Computed values

Calculations on WPd3Cu2 (P4/mmm, tetragonal) (-1% (001) biaxial strain) with PBEsol yield a D(E) averaged from about 0.2 eV below to about 0.2 eV above EF of 0.590 states/eV per atom, a strain energy Es of 1.842 meV atom⁻¹ and an average in-plane normal stress (+ tensile, − compressive) of -2.268 GPa.
With WC, we obtain for MgCu2SiSSe3 (Cm, monoclinic) (-0.8% (001) biaxial strain) a hole effective mass (harmonic mean over directions) of 0.459 m_0.
With SevenNet-l3i5 (machine-learned potential), we obtain for double perovskite LiLa2RuO6 (-1.2% (001) biaxial strain) a volume of 12.6 Å³ per atom. As measured, unstrained LiLa2RuO6 (P21/c) has a volume of 12.20 Å³/atom (diffraction).
With B3PW91, we obtain for rhombohedral perovskite KNbO3 (+1% (10-10) biaxial strain) a computed VBM–CBM gap of 3.60 eV.
With DD-r²SCANH, we obtain for BaNiF6 (R-3m) (+3% biaxial strain in the (0001) plane) a computed VBM–CBM gap of 6.10 eV.
Calculations on LuTi3C3 (Cc) with r2SCAN yield a formation energy of -0.68 eV atom⁻¹.
With r2SCAN, we obtain for Pd2Pt6Si (Immm, orthorhombic) (-1.5% [010] uniaxial strain) a D(E) averaged from about 0.2 eV below to about 0.2 eV above EF of 0.975 states/eV per atom, a strain energy Es of 2.482 meV atom⁻¹ and an axial stress under uniaxial loading (tensile positive) of -3.786 GPa.
With r2SCAN, we obtain for Fe5Al2C3 (R-3m, rhombohedral) a volume of 10.2 Å³ per atom.
With optB86b-vdW, we obtain for Pb2VO4 (I4/mmm, tetragonal) (keeping the Ba2VO4 lattice) a D(E) averaged from about 0.2 eV below to about 0.2 eV above EF of 0.451 states/eV per atom, a spin polarisation near the Fermi level of 86.60 % and a largest atomic spin magnetic moment of 0.837 μB.
With PBEsol+DMFT, we obtain for NiBi2O6 (Pnnm, orthorhombic) a maximum long-time d-shell magnetic moment in the paramagnetic phase of 0.265 μB, a highest instantaneous on-site magnetic moment of the d electrons of 1.253 μB and a quasiparticle mass enhancement 1/Z of 1.263.
With EAM (force field), we obtain for TaPt2 (Fd-3m, cubic) a volume of 16.8 Å³ per atom. Experimentally, TaPt2 (Cmcm) has a volume of 15.90 Å³/atom (diffraction).
With r2SCAN, we obtain for Cd3MgS2Te2 (Pmm2, orthorhombic) a volume of 29.4 Å³ per atom.
Calculations on Mg4PdZn2 (R-3m) with r2SCAN yield a formation energy of -0.24 eV atom⁻¹.
With B1WC, we obtain for K2NiF4-type Ca2GeO4 (+1.5% (001) biaxial strain) a computed minimum direct band gap of 5.199 eV.
Calculations on AgFe2SbTe4 (Fmm2, orthorhombic) with HSE06 (remark: not the ground state) yield a largest atomic spin magnetic moment of 3.574 μB.
With PBEsol, we obtain for RbAg2AuSe2 (C2/m, monoclinic) a formation energy of -0.38 eV atom⁻¹.